{"formula": "Ge3Si7C2", "sg": "Cm", "xc": "GFN1-xTB (tight binding)", "cell volume per atom [Å^3/atom]": 18}
{"formula": "Mg5Zn2O7", "sg": "C2/m", "xc": "rigid-ion Morse (force field)", "cell volume per atom [Å^3/atom]": 9}
{"formula": "Ru", "sg": "Fm-3m, No. 225", "xc": "DFT-PBEsol", "cell volume per atom [Å^3/atom]": 13, "measured": "Ru (P63/mmc): volume = 13.57 Å³/atom (diffraction)"}
{"formula": "AlGaHfMoO8", "sg": "Cm", "xc": "DFT-PBEsol", "cell volume per atom [Å^3/atom]": 12}
{"formula": "Co1 F6 K3", "sg": "Fm-3m, No. 225", "xc": "SevenNet-0 (machine-learned potential)", "cell volume per atom [Å^3/atom]": 17}
{"formula": "K1 Li1 O6 Ta2", "sg": "R3, No. 146", "xc": "SevenNet-0 (machine-learned potential)", "cell volume per atom [Å^3/atom]": 13}
{"formula": "ScAlN2", "sg": "Pmn21", "xc": "DFT-PBE", "cell volume per atom [Å^3/atom]": 12}
{"formula": "Pd1 S1 Se1", "sg": "P212121, No. 19", "xc": "DFT-PBEsol", "cell volume per atom [Å^3/atom]": 20}
{"formula": "BSb", "sg": "F-43m", "xc": "DFT-PBEsol", "cell volume per atom [Å^3/atom]": 18}
{"formula": "Au1 Pd1 Sn8", "sg": "C222, No. 21", "xc": "DFT-PBEsol", "cell volume per atom [Å^3/atom]": 24}
{"formula": "ordered Ge0.375Sn0.375Si0.25", "sg": "Cm, No. 8", "xc": "SevenNet-l3i5 (machine-learned potential)", "cell volume per atom [Å^3/atom]": 27}
{"formula": "ordered Sn0.125Si0.375Ge0.5", "sg": "P-43m, No. 215", "xc": "PET-OMat-S (machine-learned potential)", "cell volume per atom [Å^3/atom]": 24}